DFT results

Within r2SCAN meta-GGA, orthorhombic Al$_{3}$Hf$_{2}$ (Fdd2) is found to have a volume of 18 Å³ per atom.
tetragonal AgCuLi$_{2}$S$_{2}$ (P$\bar{4}$m2) was studied in r2SCAN meta-GGA, where its volume equals 16 Å³ per atom.
orthorhombic WNb (Cmmm) was studied in r2SCAN+SOC, where its volume equals 17 Å³ per atom.
orthorhombic magnesium tantalate (Amm2) was studied in r2SCAN meta-GGA, where its volume equals 17 Å³ per atom. In the lab, MgTa2O6 (P42/mnm) shows a volume of 11.38 Å³/atom (diffraction).